DFT results

* YbSi, slab cut parallel to the (001) plane, slab thickness of about 8 Å: GGA-PBEsol (remark: 4f levels left out) computed band gap 0.00 eV
* Sn2Sb2SeTe4 (Cm), (010) surface, 12.2 Å film: HSE computed band gap 0.51 eV
* NiZnSn₈ (C222, orthorhombic), (100) facet, 12.9 Å thick: GGA-PBE computed band gap 0.00 eV
* rock-salt ytterbium monosulfide: HSEsol computed band gap 0.56 eV; vs experiment: band gap 1.3 eV
* Ni₂CuSn (Ama2, orthorhombic), (100) facet, 8.5 Å thick: GGA-PBEsol computed band gap 0.00 eV
* marcasite-type osmium diantimonide, (100) facet, 11.9 Å thick: HSE computed band gap 0.00 eV; vs experiment: bulk OsSb2 (Pnnm): band gap 0.2 eV
* CdMgSSe (R3m), (11-20) surface, 6.3 Å film: HSE06@PBE computed band gap 3.06 eV
* Sn₃S₂Se₄ (C2/m, monoclinic), 2D slab, thickness of 2 layers: HSE06@PBE computed band gap 1.50 eV
* As₄P₃I₃ (Cm, monoclinic), 2D slab, 1L: HSEsol computed band gap 0.68 eV
* ordered Hf₀.₅Zr₀.₅C (P6̄m2, hexagonal), (112̄0) facet, 10.0 Å thick: r²SCAN computed band gap 0.00 eV
* hexagonal close-packed iridium, (112̄0) facet, 6.9 Å thick: DFT-LDA computed band gap 0.00 eV; vs experiment: bulk Ir (fcc, Fm-3m): band gap 0 eV (a metal, no gap)
* Ti₄CdAlC₂ (P6̄m2, hexagonal): GGA-PBEsol computed band gap 0.00 eV
* CoAgSn₂ (Pmn2₁, orthorhombic), (100) facet, 7.8 Å thick: GGA-PBE computed band gap 0.00 eV
* zinc-blende tin carbide (F4̄3m, cubic), (110) facet, film thickness: 7.1 Å, termination: H: PBE+D3 computed band gap 2.17 eV
* Cs2TeI6 (Fm-3m), (111) surface, 20.1 Å film: GGA-PBE computed band gap 1.48 eV; vs experiment: bulk Cs2TeI6 (Fm-3m): optical gap 1.52 eV (optical)
* GaInO₃ (R3̄, rhombohedral): r²SCAN0 computed band gap 4.59 eV; vs experiment: GaInO3 (β-Ga2O3 type, C2/m): band gap 3.3 eV (approximate)
* PtNiGe₂ (P2₁/m, monoclinic), (010) facet, 5.5 Å thick: DFT-LDA computed band gap 0.00 eV
* ordered AlP₀.₇₅As₀.₂₅ (Cm, monoclinic), (010) facet, 9.8 Å thick: HSE06@PBE computed band gap 1.69 eV
* ordered Ge₀.₇₅Sn₀.₂₅ (R3m, rhombohedral), (112̄0) facet, film thickness: 8.5 Å, termination: H: optB86b-vdW computed band gap 0.60 eV
* SnGeSe2 (Pmc21), sheet, 3 layers: PBE0@PBE computed band gap 1.43 eV
* monoclinic silver(I) telluride, (001) facet, 7.7 Å thick: GGA-PBE computed band gap 0.52 eV; vs experiment: bulk Ag2Te (α, monoclinic, P21/c): band gap 0.1 eV
* Cs₃HBr₂ (P6̄m2, hexagonal), (112̄0) facet, 7.3 Å thick: HSE06@PBE computed band gap 3.10 eV
* Hf₄GeSiN₈ (C2/m, monoclinic): HSE06@PBE computed band gap 2.00 eV
* 3C-SiC (F-43m), (110) surface, 6.2 Å film, hydrogen-capped: HSE06@PBE computed band gap 3.43 eV; vs experiment: bulk SiC (cubic 3C zincblende, F-43m): band gap 2.4 eV
* HfSnSe4 (C2/m): PBE+D3(BJ) computed band gap 0.32 eV
* rhombohedral Al4C3 (R-3m), (11-20) surface, 5.0 Å film: B3LYP computed band gap 1.36 eV; vs experiment: bulk Al4C3 (R-3m): band gap 2.3 eV (single crystal, optical absorption)
* MoSeTe (P3̄m1, trigonal), 2D slab, thickness of 2 layers: DFT-LDA computed band gap 1.08 eV
* Y₃C₂Br (P3̄m1, trigonal): HSE computed band gap 0.81 eV
* InGaAl₂Sb₂As₂ (Pm, monoclinic): HSE06@PBE computed band gap 0.72 eV
* MgSn₃O₄ (Pmm2, orthorhombic), 2D slab, 1L: DFT-LDA computed band gap 2.68 eV
* GeSi₂O₆ (C222, orthorhombic): GGA-PBE computed band gap 4.68 eV
* Ge₅Si (P3m1, trigonal), (112̄0) facet, film thickness: 4.0 Å, termination: H: HSE computed band gap 2.63 eV